First-principles data

wurtzite SiGe (P63mc) / AM05 / isotropic shear modulus μ (Hill approximation): 55.92 GPa / E_Hill: 136.0 GPa / energy relative to zinc blende: 11.27 meV/atom
MgSe2O5 (magnesium diselenite) (C2/c) / SevenNet-l3i5 (machine-learned potential) / isotropic shear modulus μ (Hill approximation): 23.96 GPa / E_Hill: 59.43 GPa / Hill-averaged Poisson ratio: 0.240 / polycrystalline longitudinal sound velocity: 4.263 km/s / transverse elastic wave velocity in the polycrystal: 2.493 km/s / elastic-constant Debye temperature TD: 340.5 K
HfSiS (P4/nmm) / PET-OMat-S (machine-learned potential) / isotropic shear modulus μ (Hill approximation): 93.38 GPa / E_Hill: 226.5 GPa / C11: 269.8 GPa / C12: 75.99 GPa / C13: 73.29 GPa / C33: 207.9 GPa
BN (P-6m2) / rev-vdW-DF2 / isotropic shear modulus μ (Hill approximation): 96.30 GPa / E_Hill: 235.0 GPa / C11: 889.0 GPa / C12: 201.1 GPa / C13: -0.59 GPa [observed: BN (cubic (c-BN), F-43m): shear modulus = 405 GPa; BN (hexagonal, P63/mmc): Young's modulus = 85.495 GPa (ceramic, 298 K, hot-pressed, parallel to pressing)]
WO3 (Pm-3m) / PBEsol / isotropic shear modulus μ (Hill approximation): 130.6 GPa / E_Hill: 333.0 GPa / C11: 648.3 GPa / C12: 45.89 GPa / C44: 68.76 GPa
Ta2AsP (Imm2) / PBE / isotropic shear modulus μ (Hill approximation): 106.7 GPa / E_Hill: 269.5 GPa
Mn2CuAl (Pmmm) / MACE-MPA-0 (machine-learned potential) / isotropic shear modulus μ (Hill approximation): 61.78 GPa / E_Hill: 159.9 GPa / Hill-averaged Poisson ratio: 0.294 / polycrystalline longitudinal sound velocity: 5.760 km/s / transverse elastic wave velocity in the polycrystal: 3.111 km/s / elastic-constant Debye temperature TD: 439.3 K
Ti (Fm-3m) / GFN1-xTB (tight binding) / isotropic shear modulus μ (Hill approximation): 61.58 GPa / E_Hill: 162.9 GPa / C11: 222.5 GPa / C12: 118.4 GPa / C44: 68.89 GPa [observed: Ti (P63/mmc): shear modulus = 43.8 GPa (293 K); Ti (hcp, P63/mmc): Young's modulus = 116 GPa]
ZrWAlC (P3m1), P3m1 order with 33% unlike pairs / SevenNet-l3i5 (machine-learned potential) / isotropic shear modulus μ (Hill approximation): 55.90 GPa / E_Hill: 147.3 GPa / ω_max(Γ) of the simulation cell: 587.6 1/cm / configurational energy (P-6m2 ordering taken as zero): 13.87 meV/atom / Hill-averaged Poisson ratio: 0.317 / polycrystalline longitudinal sound velocity: 4.926 km/s
Sc3AlGe (Pm-3m) / PET-OMat-S (machine-learned potential) / isotropic shear modulus μ (Hill approximation): 38.15 GPa / E_Hill: 94.42 GPa / C11: 165.8 GPa / C12: 7.00 GPa / C44: 22.23 GPa / Hill-averaged Poisson ratio: 0.237
SnSi3C4 (P3m1) / PET-OMat-S+D3(BJ) (machine-learned potential) / isotropic shear modulus μ (Hill approximation): 144.3 GPa / E_Hill: 342.3 GPa / C11: 377.4 GPa / C12: 88.26 GPa / C13: 60.70 GPa / C33: 465.9 GPa
RuNi3Ge2Si2 (Pm) / MACE-MPA-0 (machine-learned potential) / isotropic shear modulus μ (Hill approximation): 68.91 GPa / E_Hill: 179.8 GPa
Cs4SnPb3Br12 (Im-3m) / MACE-MPA-0 (machine-learned potential) / isotropic shear modulus μ (Hill approximation): 8.18 GPa / E_Hill: 21.65 GPa / C11: 44.01 GPa / C12: 8.73 GPa / C44: 4.60 GPa / Hill-averaged Poisson ratio: 0.324
Li2InAl (Fm-3m), in the Li2AgAl lattice / PET-MAD-S 1.6 (machine-learned potential) / isotropic shear modulus μ (Hill approximation): 34.16 GPa / E_Hill: 85.81 GPa / C11: 71.82 GPa / C12: 51.98 GPa / C44: 72.94 GPa / Hill-averaged Poisson ratio: 0.256
MnFeCoNi5 (Pmmm) / SevenNet-0 (machine-learned potential) / isotropic shear modulus μ (Hill approximation): 57.84 GPa / E_Hill: 154.1 GPa / Hill-averaged Poisson ratio: 0.332 / polycrystalline longitudinal sound velocity: 5.157 km/s / transverse elastic wave velocity in the polycrystal: 2.585 km/s / elastic-constant Debye temperature TD: 386.9 K
TaNbN2 (P3m1) / MACE-MPA-0 (machine-learned potential) / isotropic shear modulus μ (Hill approximation): 42.79 GPa / E_Hill: 120.8 GPa / C11: 280.6 GPa / C12: 198.6 GPa / C13: 195.7 GPa / C33: 301.9 GPa
cubic BaSi2 (P4132) / PET-OMAD-S (machine-learned potential) / isotropic shear modulus μ (Hill approximation): 33.34 GPa / E_Hill: 82.17 GPa / C11: 86.81 GPa / C12: 33.35 GPa / C44: 38.64 GPa / Hill-averaged Poisson ratio: 0.232
rock salt silver bromide, initial structure: P21/m / PET-OMAD-S (machine-learned potential) / isotropic shear modulus μ (Hill approximation): 9.47 GPa / E_Hill: 26.73 GPa / ΔE relative to the B1 phase: -0.32 meV/atom / Hill-averaged Poisson ratio: 0.412 / polycrystalline longitudinal sound velocity: 3.048 km/s / transverse elastic wave velocity in the polycrystal: 1.178 km/s [observed: shear modulus = 9 GPa (rocksalt), Young's modulus = 24.7 GPa, Poisson's ratio = 0.399, longitudinal speed of sound = 2.9 km/s]
Na2NiF6 (Fm-3m) / PBE / isotropic shear modulus μ (Hill approximation): 13.85 GPa / E_Hill: 35.87 GPa / C11: 46.26 GPa / C12: 20.50 GPa / C44: 14.55 GPa
Fe4Co3Pd (Im-3m) / SevenNet-l3i5 (machine-learned potential) / isotropic shear modulus μ (Hill approximation): 38.30 GPa / E_Hill: 107.6 GPa / C11: 205.4 GPa / C12: 178.3 GPa / C44: 74.28 GPa
GeTe (P63/mmc) / optB88-vdW / isotropic shear modulus μ (Hill approximation): 28.89 GPa / E_Hill: 72.03 GPa / energy difference ΔE with respect to the R3m phase: 70.78 meV/atom / Hill-averaged Poisson ratio: 0.247 / polycrystalline longitudinal sound velocity: 3.817 km/s / transverse elastic wave velocity in the polycrystal: 2.213 km/s [observed: GeTe (R3m): shear modulus = 20 GPa (resonant ultrasound spectroscopy at room temperature), Young's modulus = 50.9 GPa (resonant ultrasound spectroscopy at room temperature), Poisson's ratio = 0.27 (resonant ultrasound spectroscopy at room temperature), longitudinal speed of sound = 3437 m/s, transverse speed of sound = 1.74 km/s (polycrystal, 300 K, resonant ultrasound)]
Mg2ScTa (Pmm2) / PET-OMat-S (machine-learned potential) / isotropic shear modulus μ (Hill approximation): 29.44 GPa / E_Hill: 77.40 GPa
Co4HfZrSi4 (C2/m) / SevenNet-0 (machine-learned potential) / isotropic shear modulus μ (Hill approximation): 55.09 GPa / E_Hill: 149.5 GPa
Sr2HfTiO6 (Amm2) / PBEsol / isotropic shear modulus μ (Hill approximation): 85.00 GPa / E_Hill: 215.0 GPa / Hill-averaged Poisson ratio: 0.265 / polycrystalline longitudinal sound velocity: 6.452 km/s / transverse elastic wave velocity in the polycrystal: 3.648 km/s